Simulation summary

| crystal | space group | system | functional | remark | result | experiment |
|---|---|---|---|---|---|---|
| TaFe4Pd | F-43m | - | r²SCAN | - | electronic density of states near the Fermi level (within about 0.2 eV) 0.515 states/eV per atom; degree of spin polarisation around EF -20.96 %; maximum local spin moment 2.589 Bohr magnetons | - |
| Ba2ZrPbO6 | Fm-3m | +0.5% uniaxial strain along [111] | PET-MAD-S 1.6 (machine-learned potential) | - | atomic volume 15.4 A^3/atom | - |
| rhombohedral In4BNP4 | R3m | - | GGA-PBEsol | without LO-TO splitting | highest Γ-point phonon frequency 702 cm-1 | - |
| orthorhombic calcium magnesium cadmium oxide (CaMg2CdO4) | Cmmm | - | r2SCAN+D3(BJ)-ATM | - | total (electronic + ionic) dielectric constant 32.1 | - |
| tetragonal Cs5CuO2Te | P4/mmm | - | GGA-PBEsol | - | single-crystal elastic constant C33 38.10 GPa; single-crystal elastic constant C44 4.77 GPa; ν (Hill average) 0.339; longitudinal wave velocity of the polycrystalline aggregate 2.580 km/s; polycrystalline shear wave velocity 1.275 km/s; Debye temperature ΘD from the average sound velocity 128.8 K | - |
| Zn4SeS2Te | I-4 | - | r²SCAN | without LO-TO splitting | highest Γ-point phonon frequency 302 cm-1 | - |
| tetragonal lanthanum zinc germanide (LaZn3Ge) | I4mm | - | GGA-PBEsol | - | electronic density of states near the Fermi level (within about 0.2 eV) 0.264 states/eV per atom; Hill shear modulus 53.25 GPa; Hill-averaged Young's modulus 132.0 GPa; direction-averaged Drude plasma frequency 3.718 eV; ħω_p,ab 4.170 eV; bare c-axis plasma frequency ωp,c 2.588 eV | - |
| HfGe2 | Cmcm | -2% uniaxial strain along [001] | r²SCAN | - | lattice parameter along the a axis 3.810 angstrom; lattice constant b 15.13 angstrom; unit-cell parameter c 3.678 angstrom; theoretical density 10.15 g/cm^3; mean distance to the closest neighbouring atom 2.652 angstrom; distance from germanium to the closest atom in its first coordination shell 2.564 angstrom | HfGe2 (Cmcm): a = 3.793 Å (polycrystal, powder X-ray diffraction, on the paper's own axes) |
| Y4ZrNbZn6 | C2/m | - | vdW-DF-cx | - | E_form -0.17 eV/atom | - |
| monoclinic barium molybdenum oxide (Ba3MoO6) | C2/m | - | GGA-PBEsol | - | atomic volume 16.5 A^3/atom | - |
| tetragonal potassium tantalum arsenide (KTaAs2) | I-42d | +0.8% (001) biaxial strain | HSE | - | strain perpendicular to the (001) plane -1.293 % | - |
| hexagonal niobium platinum molybdenum sulfide (NbPtMo2S8) | P-6m2 | - | MACE-MPA-0 (machine-learned potential) | doubtful: it includes the strain energy of another functional's geometry | E_form -0.63 eV/atom | - |